With HSE06@PBE, we obtain for w-AlN (+0.5% uniaxial strain along [0001]) a calculated electronic band gap of 5.54 eV. Experiment gives unstrained AlN (wurtzite, P63mc) a band gap of 6.2 eV (300 K, direct).
Calculations on WMo3Te8 in Pmm2 (+1% uniaxial strain along [001]) with optB88-vdW yield a calculated electronic band gap of 0.72 eV.
Calculations on Ba3Al2Pb2 in Immm with rVV10 yield a calculated electronic band gap of 0.00 eV.
Calculations on Ca2SeSO6 in Pmn21 (+3.6% biaxial strain in the (001) plane, other dimensions held) with MS2 yield a calculated electronic band gap of 4.63 eV.
With r2SCAN+rVV10, we obtain for GeSi4C4Sn in P3m1 (at 4 GPa) a calculated electronic band gap of 0.00 eV.
With PBEsol+U, we obtain for an atomically thin sheet of MnBi2S4 a calculated electronic band gap of 1.10 eV.
Calculations on wurtzite GaN in P63mc with DFT (PBE) yield a calculated electronic band gap of 1.95 eV. Measurements on it find a band gap of 3.4 eV (wurtzite, optical).
With DFT (LDA), we obtain for Li2PdO2 in C2/c a calculated electronic band gap of 0.00 eV.